Calculated properties

With PET-MAD-S 1.6 (machine-learned potential), we obtain for CdAs2 (I4122) (-2% biaxial strain in the (001) plane) a strain energy per atom of 3.974 meV/atom and an average in-plane stress (tensile positive) of -1.244 GPa.
With LDA, we obtain for Al3Ge (Pm-3m, #221) (remark: without LO-TO splitting) a highest optical phonon frequency at Γ of 277 1/cm.
Calculations on TiZnGa2 (C2/m) with SOGGA11 yield a density of states within about 0.4 eV of the Fermi energy of 0.356 states/eV per atom.
Calculations on Cu5Ge (C2/m, #12) with PBEsol yield a Debye temperature derived from elastic moduli of 335.6 K.
Calculations on V5Ru (Cmmm, #65) (-1.5% biaxial strain in the (100) plane) with r2SCAN yield a lattice parameter a of 4.306 Å, a cell length b of 8.811 Å, a unit cell dimension c of 4.104 Å, a theoretical density of 7.588 g/cm^3, a mean distance to the closest neighbouring atom of 2.519 Å and a shortest bond length from V to its first coordination sphere of 2.507 Å.
With r2SCAN, we obtain for SrC2N2Se2 (C2/c, #15) (on the lattice of CaC2N2Se2) a lowest zone-center optical phonon frequency (negative if imaginary) of 29.24 1/cm, an average high-frequency dielectric constant of 3.803 and a directionally averaged long-wavelength refractive index of 1.950.
Calculations on MgZn2S3 (I-4m2, #119) (at 2 GPa) with PBEsol yield a lowest zone-center optical phonon frequency (negative if imaginary) of 81.88 1/cm, a lattice thermal conductivity (κxx + κyy + κzz)/3 at 300 K of 15.79 W/(m·K), an in-plane (⊥ c) lattice thermal conductivity at 300 K of 17.74 W/(m·K) and an isotopically pure lattice thermal conductivity κ_pure at 300 K, averaged over x, y and z of 16.43 W/(m·K).
Calculations on CaIn2PbCl6 (R3, #146) with vdW-DF yield an electron effective mass m* of 1.28 m_0.
Calculations on MgHg2ZnS4 (R3m, #160) with PBEsol (remark: doubtful) yield a lattice thermal conductivity (κxx + κyy + κzz)/3 at 300 K of 2.415 W/(m·K), a lattice thermal conductivity in the c direction at 300 K of 1.183 W/(m·K) and an isotopically pure lattice thermal conductivity κ_pure at 300 K, averaged over x, y and z of 2.457 W/(m·K).
With PBEsol, we obtain for HfV2C2 (R-3m, #166) (remark: without LO-TO splitting) a highest optical phonon frequency at Γ of 634 1/cm.
With optB88-vdW, we obtain for YNbS4 (P2/c, #13) an orientationally averaged effective hole mass (harmonic average) of 0.462 m_0.
With B3LYP, we obtain for MgHgSe2 (C2/m) a calculated minimum vertical band gap of 2.473 eV.
With r2SCAN, we obtain for ordered YCl1.5I1.5 (P-6, #174) (remark: doubtful: it relaxed to a cell whose proportions differ from the given one's by over 8%) a static relative permittivity of 7.3.
With r2SCAN+D3(BJ), we obtain for alpha-V2O5 (Pmmn, #59) a static relative permittivity of 17.5. In the lab, it shows a static permittivity of 13.84.
Calculations on cubic Si3N4 (+2.4% uniaxial strain along [001]) with PBEsol yield a volume of 8.4 Å³/atom. Experiment gives unstrained Si3N4 (P63/m) a volume of 10.39 Å³/atom (150 K, diffraction).
Calculations on Pb2FeWO6 (Fm-3m) (on the lattice of Ba2FeWO6) with PBEsol+SOC yield a calculated E_gap of 0.00 eV.
With r2SCAN, we obtain for In3Ga5Sb8 (P3m1) a formation energy from the elements of -0.20 eV atom⁻¹.
With HSE06, we obtain for Ag2HgGeS4 (I-42m, #121) (-3% biaxial strain in the (001) plane) a lattice parameter a of 5.456 Å, a unit cell dimension c of 12.26 Å, a theoretical density of 5.616 g/cm^3, a mean distance to the closest neighbouring atom of 2.348 Å, a shortest bond length from Ge to its first coordination sphere of 2.225 Å and a largest Ge–ligand distance in the first coordination shell of 2.225 Å. When unstrained Ag2HgGeS4 (orthorhombic) is measured, the density is 5.629 g/cm³ (X-ray density).
With PBEsol, we obtain for Rh3CuAl2 (P4/mmm, #123) a C33 of 303.4 GPa, a C44 of 125.2 GPa, an unscreened plasma energy averaged over polarisation directions of 4.946 eV, an unscreened plasma energy in the basal plane of 5.266 eV, an intraband plasma energy for polarisation parallel to the c axis of 4.234 eV and a direction-averaged ρλ of 11.04 10⁻¹⁶ Ω m².
Calculations on SnSi2Ge3 (I-4m2, #119) with mBJ yield an orientationally averaged effective hole mass (harmonic average) of 0.140 m_0.
Calculations on tungstenite (WS2) (P63/mmc, #194) (+1.5% biaxial strain in the (0001) plane) with r2SCAN+D3(BJ) yield a lattice strain Δd/d0 of the (0001) planes of -0.533 %.
With HSE06, we obtain for Mg2HgZn2Se5 (I-4m2, #119) (at 1.5 GPa) a calculated minimum vertical band gap of 1.988 eV.
Calculations on Sr2PdAl (R3m, #160) with rev-vdW-DF2 yield a formation energy from the elements of -0.48 eV atom⁻¹.
With PET-OMAD-S (machine-learned potential), we obtain for CdHgZn2S4 (I-4, #82) a volume of 21.9 Å³/atom.